KMo2AgC2 (P-6m2) / GGA-PBE / calculated VBM–CBM gap 0.00 eV
antiperovskite La3InN (Pm-3m), -1% biaxial strain in the (001) plane / r²SCAN / calculated VBM–CBM gap 0.00 eV
spinel trisilicon tetranitride / mBJ / calculated VBM–CBM gap 4.72 eV; vs measured: band gap 4.8 eV (cubic spinel, powder, soft X-ray absorption and emission spectroscopy)
GeSi11 (Cm) / GFN1-xTB (tight binding) / calculated VBM–CBM gap 0.51 eV
A-lanthanum(III) oxide, [1-100] axis strained uniaxially by +0.75% / GGA-PBEsol / calculated VBM–CBM gap 3.75 eV; vs measured: unstrained La2O3 (P-3m1): band gap 5.4 eV (single crystal, optical absorption edge)
Bi4Se3Te3 (Pm), +1.5% biaxial strain parallel to (001) / HSE (remark: doubtful: the k-points may have missed a band edge, or a crossing of bands) / calculated VBM–CBM gap 1.09 eV
Bi4SeTe5, sheet, +2.4% uniaxial strain in its plane, at right angles to a shortest lattice vector / GGA-PBEsol / calculated VBM–CBM gap 0.66 eV
LaLi2GaO4 (C2/m), at 10 GPa / PBE0@PBE / calculated VBM–CBM gap 4.94 eV